First-principles data

compound, symmetry, theory, result, observed
trigonal NiTiWO₆, P312, r2SCAN+U, heat of formation -2.3 eV/atom, -
PdCl3, C2, HSE06, calculated energy band gap 1.2 eV, -
tetragonal Mn₂Fe₂Co, P4/nmm, r2SCAN, site magnetic moment (max.) 3.35 μ_B; spontaneous magnetization 0.00 T; absolute value of the spin polarization at EF 0.0 %; energetic preference for ferromagnetism over the lowest-lying alternative ordering -91.7 meV per magnetic atom, -
monoclinic Zr(TeO₃)₂, P2₁/c, PBE, net magnetization 0.0 Bohr magnetons per atom, -
CaY2ZrO6, P21, HSE06, "calculated smallest direct band-gap energy Eg,dir 6.31 eV", -
hexagonal CuReN₂, P6₃/mmc, r2SCAN, heat of formation -0.2 eV/atom, -
PdSeS, Pc, HSE06, "calculated smallest direct band-gap energy Eg,dir 1.40 eV", "PdSeS (alloy, Pbca): band gap 0.65 eV"
Ba3La2Fe3O12, P1, r2SCAN+U, site magnetic moment (max.) 3.72 μ_B; spontaneous magnetization 0.51 T, -
CaSnN2, P63/mmc, r2SCAN, V/N 13 Å^3/atom, -
tetragonal RbPd₂As₂, I4/mmm, r2SCAN, net magnetization 0.0 Bohr magnetons per atom, -
monoclinic NaSbS₂, C2, r2SCAN+rVV10, V/N 23 Å^3/atom, NaSbS2 (P-1): volume 23.95 Å³/atom (diffraction)
tetragonal Ba₃In₂O₅Cl₂, I4/mmm, "an optimally tuned hybrid (PBE-based, with a spin-orbit correction)", calculated lowest direct band gap minus fundamental band gap from the optimally tuned hybrid 0.90 eV, -